Task: estimate the PBEsol result for Ni6PdFe5 (#71).
Answer: cell volume per atom 11.1 Å3/atom

Q: What does PBEsol+D3(BJ) give for Ga3PAsSb (P3m1)?
A: The cell volume per atom is 23.3 Å3/atom.

Task: estimate the PBEsol result for LaMgNO (#29).
Answer: cell volume per atom 15.5 Å3/atom

Q: What does PBEsol+DMFT give for Cu2Cr4CN (#25) (ε_[001] = +0.75%, uniaxial)?
A: The calculated bandgap is 0.00 eV.

Q: What does MACE-MPA-0 (machine-learned potential) give for ordered In0.5Al0.5BN2 (#156)?
A: The Voigt–Reuss–Hill shear modulus is 69.34 GPa, the Hill-averaged Young's modulus is 187.6 GPa, the elastic tensor component C11 is 310.5 GPa, the elastic tensor component C12 is 151.8 GPa, the elastic tensor component C13 is 130.9 GPa and the elastic tensor component C33 is 495.4 GPa.

As measured, unstrained TaCo2Al (L2_1, Fm-3m) has a saturation moment per atom of 0.375 μB.
Q: What does BLYP give for TaCo2Al (Fm-3m) (+0.5% biaxial strain in the (001) plane) (remark: doubtful: the smearing may have much effect on the result)?
A: The net magnetic moment μ is 0.50 μB per atom.

Q: What does PET-MAD-S 1.6 (machine-learned potential) give for TaCsBr3 (#194)?
A: The bulk modulus K is 21 GPa.

Q: What does r²SCAN give for chalcopyrite MgGeAs2 (biaxially strained by +2.4% in the (100) plane, cell otherwise fixed)?
A: The me* is 0.09 m0.

Q: What does PBEsol give for Ni7Pt (#65) (+0.8% (001) biaxial strain)?
A: The longest Ni bond length in the first coordination shell is 2.597 Å and the strain perpendicular to the (001) plane is -0.982 %.

Task: estimate the PBEsol result for Ta2Ir5Co (Amm2) (-0.5% biaxial strain in the (001) plane).
Answer: calculated bandgap 0.00 eV

Task: estimate the BEEF-vdW result for ordered Mg0.25Hg0.75Se (#7) (ε_[001] = +1%, uniaxial).
Answer: calculated bandgap 0.00 eV

Q: What does AM05 give for Ti (P6/mmm) (+2.4% shear strain between [11-20] and [1-100])?
A: The near-Fermi-level density of states (DOS, window half-width ≈ 0.2 eV) is 1.006 states/eV per atom and the average vF is 2.159 10⁵ m/s.

Q: What does PBEsol give for Co2Ga2Sn (P-3m1) (remark: without LO-TO splitting)?
A: The highest phonon wavenumber at q = 0 (without LO–TO splitting) is 275 1/cm.

Q: What does rev-vdW-DF2 give for InLaSe3 (#160)?
A: The me* is 0.26 m0.

Task: estimate the PET-OMAD-S (machine-learned potential) result for YPd2Zn (P63/mmc) (remark: without LO-TO splitting).
Answer: highest phonon wavenumber at q = 0 (without LO–TO splitting) 195 1/cm

Q: What does LAK give for Sc2Y2O (#123)?
A: The near-Fermi-level density of states (DOS, window half-width ≈ 0.2 eV) is 0.982 states/eV per atom.

Experiment gives unstrained Mg3P2 (Pn-3m) a volume of 20.75 Å³/atom (diffraction).
Q: What does SevenNet-0 (machine-learned potential) give for Mg3P2 (C2/m) (-1.6% biaxial strain in the (001) plane)?
A: The cell volume per atom is 19.8 Å3/atom.

Q: What does HSE06 give for TaCu3S3Te (#160) (ε_[1-100] = +1%, uniaxial)?
A: The calculated minimum direct band gap is 3.146 eV, the direction-averaged hole mass mh (harmonic mean) is 0.613 m0, the energy difference ΔE with respect to the unstrained lattice is 0.234 meV/atom and the uniaxial stress σ (positive in tension) is 0.471 GPa.

Q: What does HSE06 give for wurtzite-stannite Cu2MgSiSe4 (ε_[010] = -0.5%, uniaxial)?
A: The calculated minimum direct band gap is 2.156 eV.

Q: What does PBEsol give for Sb4Ta2O11 (P-1) (-1.5% biaxial strain in the (001) plane)?
A: The calculated minimum direct band gap is 2.565 eV.

Q: What does r2SCAN+D4 give for ordered GaSe0.5S0.5 (#160) (+2% (0001) biaxial strain)?
A: The me* is 0.18 m0.

Task: estimate the r²SCAN result for Ta2VTiHfC5 (#6) (+2.4% (001) biaxial strain).
Answer: longest V bond length in the first coordination shell 2.375 Å and strain perpendicular to the (001) plane -1.445 %

Task: estimate the r²SCAN result for Ru4Zr2HfGe2Si2 (#71) (constrained to the HfZr2Ni4Ge2Si2 lattice).
Answer: near-Fermi-level density of states (DOS, window half-width ≈ 0.4 eV) 0.505 states/eV per atom, Voigt–Reuss–Hill shear modulus 75.44 GPa, Hill-averaged Young's modulus 208.2 GPa, Poisson's ratio νH in the Hill approximation 0.380, polycrystalline longitudinal sound velocity 6.204 km s⁻¹ and S-wave velocity of the polycrystalline material 2.732 km s⁻¹

Task: estimate the PBEsol result for PtV2Nb2 (#6) (Pm configuration, 55% heteroatomic pairs).
Answer: E_form -0.17 eV atom⁻¹

Task: estimate the r²SCAN result for Ni7Fe6Pt (#123) (pressurized to 3 GPa).
Answer: relative volume variation -1.427 %

Task: estimate the r²SCAN result for ZrTi2V6 (C2/m) (on the lattice of ZrTi2Nb6).
Answer: θD from the mean sound velocity 195.7 K

Q: What does PBEsol give for MoPd (R-3m)?
A: The calculated bandgap is 0.00 eV.

Q: What does PBEsol+U give for FeIn2BiO6 (#146) (remark: not the ground state)?
A: The highest spin magnetic moment among all atomic sites is 4.135 Bohr magnetons.

Task: estimate the PBEsol result for FeMg2O4 (#65) (spiral order, spins rotating in 120° steps).
Answer: net magnetic moment μ 0.00 μB per atom

Task: estimate the AM05 result for FeRb2O4 (#63) (ferromagnetic configuration).
Answer: highest spin magnetic moment among all atomic sites 1.297 Bohr magnetons

Task: estimate the DD-r2SCANH result for WO2 (R3m).
Answer: calculated bandgap 1.71 eV

Q: What does PBEsol give for CuGeF6 (#148) (constrained to the CuSiF6 lattice)?
A: The near-Fermi-level density of states (DOS, window half-width ≈ 0.2 eV) is 0.607 states/eV per atom, the electron spin polarization in an energy window around EF is -100 % and the highest spin magnetic moment among all atomic sites is 0.770 Bohr magnetons.